Calculated properties

compound; space group; system; functional; remark; heat of formation [eV per atom]; expt.
MgVAs₂; No. 194; -; PET-OMat-S (machine-learned potential); -; -0.3; -
K2SnGeSb2; P3m1; 2 + 2 superlattice; TPSS; -; -0.3; -
CuAgPdSn; No. 4; 2/2 superlattice; PET-OMat-S (machine-learned potential); -; -0.2; -
MgInNb6; P-4m2; 2 + 2 superlattice; PBE; doubtful: it includes the strain energy of another functional's geometry; 0.1; -
FePdPt₂; No. 123; -; MACE-MPA-0 (machine-learned potential); -; -0.2; -
zirconium sulfocarbide MAX phase; No. 194; -; PBEsol; -; -1.5; -
Ni₂SnBi; No. 187; 1/1 superlattice; PBEsol; -; -0.2; -
layered hexagonal scandium mononitride; -; -; PET-OMAD-S (machine-learned potential); -; -2.0; ScN (Fm-3m): formation enthalpy -75 kcal/mol, or -1.63 eV/atom (298 K)
Li4TeSeO6; P1; 2 + 2 superlattice; PBE; doubtful: it includes the strain energy of another functional's geometry; -1.5; -
NbWRe₂P₄; No. 25; 1/1 superlattice; PBEsol; -; -0.5; -
HgPbMg2Se4; P3m1; 1 + 1 superlattice; MS2; -; -0.8; -
CsSnBrICl; No. 123; 2/2 superlattice; PW91+SOC; doubtful: it includes the strain energy of another functional's geometry; -1.2; -
PbSiGe₂; No. 160; -; TPSS; doubtful: it includes the strain energy of another functional's geometry; 0.3; -
ordered AgGa₀.₅Al₀.₅O₂; No. 164; -; MS2; doubtful: it includes the strain energy of another functional's geometry; -1.6; -
TaSnSe₄; No. 10; -; r2SCAN; doubtful: it includes the strain energy of another functional's geometry; -0.6; -
ZrSnS₂Se₂; No. 17; 2/2 superlattice; PBE; -; -0.7; -
TiAlW₄; No. 67; 2/2 superlattice; PET-OMat-S (machine-learned potential); -; 0.0; -
NiRuGeSi; No. 1; 2/2 superlattice; PBEsol; doubtful: it includes the strain energy of another functional's geometry; -0.5; -
dimagnesium silicide; No. 225; -; PBEsol; -; -0.2; formation enthalpy -67 kJ/mol
ordered SnTe₀.₂₅S₀.₂₅Se₀.₅; No. 123; 2/2 superlattice; r2SCAN; doubtful: it includes the strain energy of another functional's geometry; -0.3; -
ordered ZnSe₀.₅Te₀.₂₅S₀.₂₅; No. 6; 2/2 superlattice; optB88-vdW; -; -0.6; -
ZrTiGe2; Amm2; -; PET-MAD-S 1.6 (machine-learned potential); -; -0.5; -
YNbO4; P2/c; -; MACE-MPA-0 (machine-learned potential); -; -3.3; -
InAl₂As₂Bi; No. 156; -; PBEsol; -; -0.1; -